DFT results

r2SCAN meta-GGA gives B19 TiPd (remark: the magnetic order is undecided) a magnetic moment of 0.00 μ_B/atom.

r2SCAN meta-GGA predicts that Ca3MgPb2 (I-42d) has a volume per atom of 33.9 Å³ per atom.

r2SCAN meta-GGA predicts that Co4 Mn3 Sn1 (Im-3m, #229) has a formation energy per atom of -0.08 eV per atom.

Experimentally, BaTe (Fm-3m) has a volume of 42.62 Å³/atom (diffraction) and a bulk modulus of 34.1 GPa (298 K, isothermal). AFQMC on the volume (with the RPA's size correction and r2SCAN's curve) gives rock salt BaTe (Fm-3m, #225) an AFQMC equilibrium volume of 43.12 Å³ per atom and a bulk modulus from auxiliary-field quantum Monte Carlo of 33 GPa.

r2SCAN linear response gives Sr2MnP2 (Cmc21) a magnon bandwidth from linear-response theory of 33 meV, a linear-response Curie–Weiss temperature ΘCW of -368 K and a spin-wave velocity (linear response) of 17.3 km s⁻¹.

GGA-PBE gives Al4 Ca1 Na1 (F-43m, #216) a formation energy per atom of -0.13 eV per atom.

r2SCAN+rVV10 predicts that K1 Li1 Nb2 O6 (P-3, #147) has a volume per atom of 14.7 Å³ per atom.

When Ga1.5Fe0.5O3 (alloy, C2/m) is measured, the band gap is 2.78 eV (film, doped, optical transmission). r2SCAN meta-GGA predicts that Fe1 Ga3 O6 (Pm, #6) has a calculated bandgap of 1.75 eV.

mTASK predicts that chalcopyrite CuGaS2 (I-42d) has a calculated direct–fundamental gap difference E_dir − Eg with the mTASK functional of 0.00 eV.

r2SCAN+rVV10 predicts that Cd1 O6 V2 (Cmce, #64) has a G-modulus of 30 GPa and an elastic modulus of 73 GPa.

r2SCAN+U+rVV10 predicts that F1 Fe1 Ni2 O3 (C2/m, #12) has a maximum atomic magnetic moment μ_max of 3.95 Bohr magnetons, a μ0M of 0.81 T and an energetic preference for ferromagnetism over the lowest-lying alternative ordering of -73 meV per magnetic atom.

GGA-PBE predicts that Cr3O2(BO3)2 (P-1) has a formation energy per atom of -2.07 eV per atom.

r2SCAN meta-GGA gives Cu1 P3 Si2 (P3_1, #144) a formation energy per atom of -0.27 eV per atom.

As measured, K2GeF6 (P-3m1) has a density of 3.32 g/cm³. r2SCAN0 predicts that trigonal K2GeF6 has a calculated minimum direct band gap of 10.41 eV, a volumetric mass density of 3.54 g/cm³ and a formation energy with respect to competing phases of -68 meV atom⁻¹.

the learned potential PET-MAD (at r2SCAN's structures) predicts that Ca1 N2 Nb2 (R-3m, #166) has an E_f (MLIP) of -1.143 eV per atom, an energy above the mixture or the other candidate (machine-learning potential) of 22 meV atom⁻¹ and a MLIP pressure at the DFT cell of -0.4 GPa.

r2SCAN meta-GGA predicts that Ni1 P1 Pb1 Y2 (P6_3/mmc, #194) has a volumetric mass density of 7.12 g/cm³, a formation energy with respect to competing phases of 40 meV atom⁻¹, a cohesive energy of 4.86 eV per atom and a N(EF) of 0.43 per eV per atom.